* (100) Sc2S2Se surface [I-4m2, #119], 9.4 Å film: DFT (r2SCAN) electron affinity χ 5.42 eV
* ordered W0.5Mo0.5Te2 [Cm, #8], freestanding sheet, 4 layers: DFT (r2SCAN) theoretical band-gap energy 0.99 eV
* ZrN [P63/mmc], (10-10) surface, 11.1 Å film: DFT (r2SCAN) average DOS within approximately ±0.2 eV of the Fermi level 0.380 states/eV per atom
* MgZnSn2O6 [R3, #146]: PBEsol+U (remark: doubtful: it includes the strain energy of another functional's geometry) mixing energy relative to ZnSnO3 and MgSnO3 in the R32 structure -3.412 meV/atom
* FeMoGe2 [P21, #4]: DFT (PBE) shortest interatomic distance 2.412 Å
* (11-20) 1H-CaAlSi surface, 8.4 Å film: DFT (PBEsol) surface energy σ 1.13 J/m2
* (001) Al2Cu surface [Immm, #71], 12.4 Å film: RPBE average DOS within approximately ±0.2 eV of the Fermi level 0.305 states/eV per atom
* GeO2 [P43212], (001) surface, 5.5 Å film: DFT (PBE) ionization potential (IP) 8.11 eV
* Y3Sc4N7 [C2/m]: DFT (r2SCAN) theoretical largest Eg near the Fermi energy 0.441 eV, theoretical HOMO-LUMO energy gap ΔEHL 0.441 eV
* Ta2Ag [Cmmm, #65], neutral vacant tantalum site (14-fold site), 36-atom cell: DFT (r2SCAN) average DOS within approximately ±0.4 eV of the Fermi level 0.849 states/eV per atom
* Ti2CN [Pmmn]: DFT (PBE) average DOS within approximately ±0.4 eV of the Fermi level 0.298 states/eV per atom
* VGe2Sb [R3m]: DFT (PBEsol) average DOS within approximately ±0.2 eV of the Fermi level 0.750 states/eV per atom, mean Fermi speed 2.507 10⁵ m/s
* (11-20) FePt surface [R-3m, #166], 8.1 Å film: DFT (PBEsol) average DOS within approximately ±0.2 eV of the Fermi level 0.908 states/eV per atom, electron spin polarization in an energy window around EF -55.67 %, maximum local spin moment 3.055 μB
* δ3-MoN, indium-on-molybdenum substitution (site 1 of 2), 1 in 16: DFT (PBEsol) average DOS within approximately ±0.4 eV of the Fermi level 0.398 states/eV per atom
* Ga3AlP3As [R3m], neutral As vacancy, 32-atom cell, from the pure elements: PBE+D3(BJ) (remark: doubtful: it includes the strain energy of another functional's geometry) formation energy E_f 3.57 eV
* (11-20) ordered Mg0.5Zn0.5O surface [R-3m, #166], 9.0 Å film: HSE06@PBE theoretical smallest direct gap 2.880 eV; vs observed: Mg0.5Zn0.5O (alloy, P63mc): band gap 4.5 eV (film)
* TiTaCN [R3m, #160]: DFT (PBE) average DOS within approximately ±0.4 eV of the Fermi level 0.330 states/eV per atom
* W5Mo2 [Fmmm]: DFT (r2SCAN) cell volume per atom 15.8 Å^3/atom
* WMoS2Se2 [Cm, #8], freestanding sheet, 2 layers: optB88-vdW (remark: doubtful) electron affinity χ 4.20 eV
* Zr2TiS3Se3 [R3, #146], freestanding sheet, 2 layers: PET-OMAD-S+D3(BJ) (machine-learned potential) cleavage energy Ecl 0.81 J/m2
* ordered GaTe0.75S0.25 [P3m1, #156], neutral vacant gallium site (site 1 of 4), under -2% of biaxial strain in the (0001) plane, 32-atom cell, from the pure elements: PET-OMAD-S+D3(BJ) (machine-learned potential) formation energy E_f 1.64 eV
* InAlO3 [Cm]: DFT (PBEsol) me* 0.26 m_e
* rock-salt AlAs [Fm-3m], (001) surface, 5.2 Å film: DFT (PBEsol) workfunction 5.06 eV
* RuRhGa2 [Fm-3m], neutral Ga-on-Ru antisite, 32-atom cell: DFT (PBEsol) average outward breathing displacement of the defect's nearest neighbours 0.095 Å, largest atomic shift in the host crystal 0.095 Å